Computed values

MACE-MPA-0 (machine-learned potential) gives Zn4S3Te (Cm) a lowest ω_opt(Γ) (< 0 if imaginary) of 55.79 cm⁻¹. GFN1-xTB (tight binding) gives Si₉Sn (I4̄m2, no. 119) a K_0 of 82 GPa. PBE+U predicts that FeNaO₆Ti₂ (P4mm, no. 99) has an a of 5.372 Å and a length of lattice vector c of 4.609 Å. DFT (r2SCAN) predicts that Fe₆GaSn (P6̄m2, no. 187) (ferromagnetic) has a net magnetic moment μ of 1.87 μB per atom. As measured, Co0.75Mn0.25 (alloy, Fm-3m) has a saturation moment per atom of 0.5 μB (magnetisation). revPBE gives MnCo3 (R-3m) a net magnetic moment μ of 2.02 μB per atom. AM05 predicts that LaP₂Pd₂ (I4/mmm, no. 139) (remark: without LO-TO splitting) has a highest-frequency Γ mode without LO–TO splitting of 403 cm⁻¹. SCAN gives cubic O₃SrV (Pm3̄m, no. 221) (ferromagnetic) a theoretical band gap of 0.00 eV. DFT (PBEsol) gives S₅SeSn₄Te₂ (Cm, no. 8) (under biaxial strain of +4.5% in the (010) plane, other dimensions fixed) a ⟨d_NN⟩ of 2.658 Å, a minimum first-shell coordination distance d_min of Se of 2.698 Å and a maximum first-shell bond length around selenium of 2.737 Å. DFT (LDA) predicts that sodium hexafluoroindate (Fm3̄m, no. 225) has a volume per atom of 14.3 Å3/atom. PET-OMat-S (machine-learned potential) predicts that Mo₂Si₄TaZr (Pmm2, no. 25) (remark: without LO-TO splitting) has a highest-frequency Γ mode without LO–TO splitting of 389 cm⁻¹. PET-OMAD-S+D3(BJ) (machine-learned potential) predicts that HgS₂Zn (P3̄m1, no. 164) has a formation energy per atom of -0.39 eV per atom. PET-OMat-S (machine-learned potential) predicts that N₈PbSi₅ (R3̄m, no. 166) (with the lattice vectors of GeSi₅N₈) has a K_0 of 354 GPa. r2SCAN+D3(BJ) gives Ga₂P₃Tl (I4̄m2, no. 119) a volume per atom of 22.3 Å3/atom. DFT (r2SCAN) gives O₈TiZr₃ (P4/mmm, no. 123) (remark: doubtful) an average electron effective mass of 1.96 m_e. DFT (PBEsol) predicts that C₃GeSi₃Sn (P3m1, no. 156) has an a of 3.353 Å, a length of lattice vector c of 11.42 Å, a density ρ of 4.657 g/cm³, a ⟨d_NN⟩ of 1.959 Å, a minimum first-shell coordination distance d_min of Si of 1.873 Å and a maximum first-shell bond length around silicon of 2.017 Å. In experiments on SiO2 (P3221) at ambient pressure, the volume is 12.55 Å³/atom (diffraction). DFT (PBE) predicts that silicon dioxide (P3₁21, no. 152) (external pressure of 5 GPa) has a volume per atom of 11.9 Å3/atom.